Calculated properties

hexagonal C3Ge3Sn2 (#187)
functional: r2SCAN+rVV10
volume: 21.2 Å³ per atom

rhombohedral Hf2N2Zr (#160), P = 5 GPa
functional: DFT (PBEsol)
volume: 13.5 Å³ per atom

tetragonal AgFLaSb (#129), under uniaxial strain of -2% in the [001] direction
functional: DFT (r2SCAN)
volume: 21.3 Å³ per atom

monoclinic AgCuSe4Y2 (#6)
functional: MACE-MPA-0 (machine-learned potential)
volume: 25.2 Å³ per atom

tetragonal Ge4La2Mn3Zn (#115)
functional: DFT (PBEsol)
volume: 18.0 Å³ per atom

rhombohedral Ag (#166)
functional: HISS+SOC
volume: 17.7 Å³ per atom
experiment: Ag (Fm-3m): volume = 16.87 Å³/atom (diffraction)

monoclinic HfN4VZr2 (#8), under uniaxial strain of +0.75% in the [100] direction
functional: PET-OMat-S (machine-learned potential)
volume: 11.3 Å³ per atom

orthorhombic O4TaY (#36), under uniaxial strain of -3% in the [001] direction
functional: DFT (PBEsol)
volume: 12.8 Å³ per atom
experiment: unstrained O4TaY (P2/c): volume = 12.25 Å³/atom (diffraction)

trigonal Al4CuNi (#156), -2% equibiaxial strain in (10-10)
functional: PET-OMat-S (machine-learned potential)
volume: 13.9 Å³ per atom

K3AlF6 (Fm-3m), started as Fm-3m
functional: DFT (PBEsol)
volume: 15.7 Å³ per atom

tetragonal AlPt6Zr (#123)
functional: MACE-MPA-0 (machine-learned potential)
volume: 15.8 Å³ per atom

orthorhombic AsK2Li (#63)
functional: hybrid DFT (HSE06)
volume: 30.5 Å³ per atom